Calculated properties

When TiSiO4 (titanium orthosilicate) (No. 65) is calculated with AM05, the reciprocal of the direction-averaged inverse hole effective mass is 1.844 m_e. When LaYO3 (lanthanum yttriate) (No. 156) is calculated with DFT-PBEsol, the B0 is 133 GPa. When a sheet of MoO3 (+2.25% biaxial strain in its plane) is calculated with DFT-PBEsol, the electron effective mass m* is 0.85 m_e. When CuCo7 (No. 12) is calculated with DFT-PBEsol, the min. Cu–1NN distance is 2.467 Å and the longest Cu–X distance (X = first-shell neighbor) is 2.492 Å. When Al4ZnPd (No. 97) (biaxially strained by +2.4% in the (100) plane, cell otherwise fixed) is calculated with DFT (LDA), the theoretical bandgap energy is 0.0 eV. We ran PET-OMat-S (machine-learned potential) on Zn2Sr (No. 65) and found that its average volume per atom is 26 A^3/atom. Experiment gives Zn2Sr (Imma) a volume of 24.28 Å³/atom (diffraction). We ran rSCAN on ordered Sn0.75Si0.25C (No. 38) (Imm2-ordered) (remark: doubtful: it includes the strain energy of another functional's geometry) and found that its relative energy vs. P-43m ordering is 35.49 meV atom⁻¹. When Cr2ZrHf2N5 (No. 160) (under biaxial strain of +1% in the (0001) plane) is calculated with MACE-MPA-0 (machine-learned potential), the average volume per atom is 11 A^3/atom. When L12 Ag3Au is calculated with DFT (LDA), the average DOS within approximately ±0.2 eV of the Fermi level is 0.262 states/eV per atom. When TiMo2SnS8 (C2/m) is calculated with DFT-PBEsol, the average volume per atom is 20 A^3/atom. When brookite (titania) (under biaxial strain of -0.8% in the (010) plane) is calculated with DFT-PBE, the longest O–X distance (X = first-shell neighbor) is 2.084 Å and the perpendicular strain ε⊥ along the (010) normal is 0.853 %. When ReAg (Cmmm) is calculated with DFT-PBE, the lowest optical phonon frequency at Γ (imaginary shown as negative) is -39.60 cm-1. We ran DFT (r2SCAN) on cubic perovskite yttrium monoaluminate and found that its electron effective mass m* is 0.47 m_e. We ran MACE-MPA-0 (machine-learned potential) on Sn4PdCo (No. 123) and found that its ΔEf is -0.2 eV atom⁻¹. When Zn2MgSe3 (No. 44) (ε_[001] = +3%, uniaxial) is calculated with DFT (r2SCAN), the longest Se–X distance (X = first-shell neighbor) is 2.578 Å and the avg. transverse strain εT is -1.124 %. When CuVO4 (No. 74) (ε_[001] = +3%, uniaxial) is calculated with TPSS, the theoretical minimum direct band gap is 0.674 eV. When CdI2-type tin(IV) selenide is calculated with r2SCAN+rVV10, the average volume per atom is 26 A^3/atom. Measurements on it find a volume of 25.73 Å³/atom (diffraction). We ran GFN1-xTB (tight binding) on In4NPAs2 (No. 6) (ordered Pm structure with 62% unlike-atom pairs) and found that its average volume per atom is 24 A^3/atom. When wurtzite ZnO (P63mc) (at 2 GPa) is calculated with DFT-PBEsol, the length of lattice vector a is 3.223 Å, the cell parameter along the c axis is 5.202 Å, the mass density is 5.774 g cm⁻³, the average nearest-neighbor distance is 1.965 Å, the min. Zn–1NN distance is 1.965 Å and the longest Zn–X distance (X = first-shell neighbor) is 1.972 Å. Measurements on ZnO (wurtzite, P63mc) at ambient pressure find a = 3.249, c = 5.207 Å (298 K, natural zincite). Measurements on ZnO (zincite, P63mc) at ambient pressure find a density of 5.675 g/cm³ (at STP). We ran DFT-PBE on Ga3Co8Mn4Si (No. 166) and found that its average volume per atom is 12 A^3/atom. When FeTe (iron monotelluride) (No. 63) (using the VTe cell parameters) is calculated with rVV10, the average DOS within approximately ±0.4 eV of the Fermi level is 1.474 states/eV per atom and the largest atomic spin magnetic moment is 2.329 μ_B. Experiment gives unstrained FeTe (P4/nmm) an ordered moment of 2.3 μB (for Fe, approximate). When K3SbTe4 (No. 161) is calculated with HSE06@PBE, the theoretical bandgap energy is 1.1 eV. We ran DFT (r2SCAN) on PtCuW2 (No. 25) and found that its average DOS within approximately ±0.2 eV of the Fermi level is 0.482 states/eV per atom and its average vF is 4.354 10⁵ m/s. We ran PBE+D3(BJ) on AgLa3 (No. 194) (external pressure of 3 GPa) and found that its average DOS within approximately ±0.2 eV of the Fermi level is 1.187 states/eV per atom.